| Compound | Symmetry | System | Theory | Remark | Result | measured |
|---|---|---|---|---|---|---|
| Ga7NAs6 | I-4m2 | - | DFT (PBEsol) | - | formation energy -0.23 eV/atom | - |
| ZrTe2 | R-3m | - | optB88-vdW | - | lowest optical phonon at the zone centre (negative if imaginary) 93.42 cm⁻¹ | - |
| InTe | Fm-3m | -2.4% biaxial strain in the (111) plane | WC | - | density of states within about 0.2 eV of the Fermi level 0.468 states/eV per atom; mean Fermi velocity 9.862 10⁵ m/s | - |
| indium(III) nitride | F-43m | biaxially strained by -0.8% in the (001) plane | hybrid DFT (HSE06) | - | volume 15.4 Å³/atom | unstrained InN (P63mc): volume 15.39 Å³/atom (diffraction) |
| SrLaCo2N2 | P-4m2 | at the lattice parameters of SrLaRh2N2 | hybrid DFT (HSE06) | - | density of states within about 0.2 eV of the Fermi level 0.242 states/eV per atom; spin polarisation near the Fermi level -82.98 %; largest spin moment on one atom 1.968 μB | - |
| CdZrPbO5 | P-1 | - | DFT (PBEsol) | - | elastic Debye temperature 334.3 K | - |
| Zn3InAlS6 | R3m | - | rVV10 | without LO-TO splitting | highest zone-center phonon frequency 397 cm-1 | - |
| CsLiSnF6 | P312 | - | DFT (PBEsol) | - | lowest optical phonon at the zone centre (negative if imaginary) 48.22 cm⁻¹; mean electronic relative permittivity 2.029; long-wavelength refractive index (mean over directions) 1.425; birefringence (extraordinary less ordinary index) 0.001 | - |
| HfSnO4 | C2/c | biaxially strained by +1.5% in the (100) plane | hybrid DFT (HSE06) | - | theoretical smallest direct gap 4.791 eV | - |
| CsCl-type RuSi | Pm-3m | +3.38% shear strain between [110] and [001] | PET-OMAD-S (machine-learned potential) | - | lowest optical phonon at the zone centre (negative if imaginary) 200.2 cm⁻¹ | - |
| In2AlGa3As6 | P1 | - | PBE0 | - | theoretical smallest direct gap 1.778 eV | - |
| Cs2YLuS4 | P-3m1 | - | TM | - | volume 27.9 Å³/atom | - |
| Heusler Co2MnSb | - | at 3 GPa | DFT (PBEsol) | - | density of states within about 0.2 eV of the Fermi level 0.805 states/eV per atom; mean Fermi velocity 2.573 10⁵ m/s; spin polarisation near the Fermi level -46.32 %; largest spin moment on one atom 3.382 μB | - |
| strontium disulfide | C2/c | - | DFT (PBEsol) | - | highest zone-centre vibration of the computed cell 425.9 cm⁻¹ | - |
| Ca4B2O6BrCl | P3m1 | - | DFT (r2SCAN) | - | volume 15.5 Å³/atom | - |
| ScMo5 | C2/m | - | DFT (PBEsol) | - | bulk modulus 217 GPa | - |